First-principles data

1T-TiSe₂ by PBE+D3(BJ) → average volume per atom 20.5 A^3/atom; vs observed: volume = 21.60 Å³/atom (diffraction)